spinel CoFe2O4: calculated and measured properties

### Lattice thermal conductivity at 300 K
| source | value | notes |
|---|---|---|
| r2SCAN+U | 22 W/(m K) | calculated |
| experiment | 6.28 W/(m K) | thermal conductivity, inverse spinel, 298 K, approximate |

### Poisson's ratio
| source | value | notes |
|---|---|---|
| r2SCAN+U | 0.33 | calculated |
| experiment | 0.307 | polycrystal, 95% dense, ultrasonic longitudinal and transverse speeds |

### Net moment
| source | value | notes |
|---|---|---|
| GGA-PBEsol | 0.534 μB/atom | calculated |
| PBE+U | 1 μB/atom | calculated |
| optB88-vdW | 0.681 μB/atom | calculated |
| HSE06 | 1 μB/atom | calculated |
| r²SCAN | 0.973 μB/atom | calculated |
| r2SCAN+rVV10 | 0.97 μB/atom | calculated |
| r2SCAN+U | 1 μB/atom | calculated |
| GGA-PBE | 0.698 μB/atom | calculated |
| experiment | 0.529 μB | saturation moment per atom, spinel |
| experiment | 0.5635 μB | saturation moment per atom, cubic spinel, 5 K, magnetometry |
| experiment | 0.524 μB | saturation moment per atom, spinel |
| experiment | 0.4941 μB | saturation moment per atom, powder, 5 K, SQUID hysteresis loop to 5 T |

### Density
| source | value | notes |
|---|---|---|
| GGA-PBE | 5.39 g/cm³ | calculated |
| r2SCAN+rVV10 | 5.33 g/cm³ | calculated |
| r²SCAN | 5.29 g/cm³ | calculated |
| r2SCAN+U | 5.16 g/cm³ | calculated |
| HSE06 | 5.2 g/cm³ | calculated |
| experiment | 5.29 g/cm³ | spinel, X-ray density |

### Highest zone-center phonon (calculated without LO-TO splitting)
| source | value | notes |
|---|---|---|
| r2SCAN+U | 659 cm⁻¹ | calculated |
| experiment | 696 cm⁻¹ | single crystal, 298 K, highest Raman band |

### Static dielectric constant
| source | value | notes |
|---|---|---|
| r2SCAN+U and HSE06 | 15.7 | calculated |
| experiment | 10 | spinel, polycrystal, 293 K, real part at 4.55 GHz |